Calculated properties

formula, symmetry, case, lab value, method, remark, result
InAl2P3, P3m1, P = 6 GPa, -, PBE+D3(BJ), -, volume per atom 20.5 A^3/atom
Mo3Nb2VS12, -, sheet, -, GFN1-xTB (tight binding), -, DOS within ~0.2 eV of EF 0.819 states/eV per atom
half-Heusler ScAuSn, F-43m, +1.5% uniaxial strain along [001], -, PBE, -, wavenumber of the lowest-lying optical phonon at the Brillouin zone centre (negative if imaginary) 142.5 cm-1
Sn2CGe, R3m, -, -, PBEsol, -, volume per atom 21.8 A^3/atom
kotoite (Mg3B2O6), -, -, -, PBE0@PBE, -, theoretical smallest valence-to-conduction band gap at the same k-point 8.382 eV
Ba2ScNbO6, Pmm2, (010) plane strained biaxially by +1.2%, -, r2SCAN, -, volume per atom 14.4 A^3/atom
Ga2AlPAs2, P3m1, -1.2% uniaxial strain parallel to [0001], -, GFN1-xTB (tight binding), -, "strain energy 0.871 meV/atom; uniaxial stress (+ tensile, − compressive) -1.138 GPa"
Mg3Cd3Sb4, P-42m, at 6 GPa, -, PBE, -, theoretical energy gap 0.00 eV
gamma-TiH, P42/mmc, +3% biaxial strain in the (001) plane, -, PET-OMAD-S (machine-learned potential), -, strain energy 3.326 meV/atom; mean in-plane stress (negative in compression) 1.414 GPa
TiO2, Pnma, (010) plane strained biaxially by +2%, -, PET-OMAD-S (machine-learned potential), -, strain energy 8.788 meV/atom; mean in-plane stress (negative in compression) 4.053 GPa
NiAs-type FeTe, -, input structure in space group P63/mmc, -, PBEsol, -, net spin moment 0.75 Bohr magnetons per atom
CdBr2, -, "2D slab, both in-plane lattice constants changed by +1.5%", -, PBE, -, strain energy 1.997 meV/atom; mean in-plane 2D stress (positive = tensile) 0.499 N/m
Zn2SSe, I-42m, -, -, Stillinger-Weber (force field), -, "E − E(P-4m2 order, 33% unlike pairs) 1.276 meV/atom"
TaMoS2Se2, P-6m2, "+2.4% biaxial strain parallel to (0001), zero out-of-plane strain", -, PBE+D3(BJ), -, theoretical energy gap 0.00 eV
NiAs-type MoN, -, (11-20) plane strained biaxially by +1.6%, unstrained MoN (P63mc): volume 10.01 Å³/atom (diffraction), PBEsol, -, volume per atom 10.0 A^3/atom
In3GaSe3S, P3m1, -, -, MACE-MPA-0+D3(BJ) (machine-learned potential), -, volume per atom 28.2 A^3/atom
wurtzite ZnS, P63mc, -, volume 19.81 Å³/atom (diffraction), r2SCAN, -, volume per atom 19.4 A^3/atom
TiMo2N3, P-6m2, -, -, MACE-MPA-0 (machine-learned potential), -, volume per atom 9.9 A^3/atom
Cr2CoGa, Fm-3m, P = 6 GPa, -, PBE, -, mean Fermi velocity ⟨vF⟩ 1.904 10⁵ m/s; largest single-site spin moment (m_max) 2.172 μ_B
Ga2CS, P3m1, -, -, PBEsol, -, orientationally averaged effective hole mass (harmonic average) 0.343 mₑ; arithmetic mean of the Voigt and Reuss shear moduli 56.30 GPa; modulus of elasticity (Hill average) 139.8 GPa; elastic tensor component C11 218.9 GPa; elastic tensor component C12 63.17 GPa; elastic tensor component C13 29.38 GPa
NbSSe, -, sheet, -, PBEsol, -, DOS within ~0.2 eV of EF 0.890 states/eV per atom
PbCd3S4, R3m, -, -, PBE, doubtful: it includes the strain energy of another functional's geometry, ΔEf -0.58 eV/atom
FeSe, -, "sheet, +1% biaxial strain in its plane", -, PBE, doubtful, DOS within ~0.2 eV of EF 0.675 states/eV per atom
In3ScAl2N6, P31m, -2.4% uniaxial strain along [11-20], -, r2SCAN, -, volume per atom 13.4 A^3/atom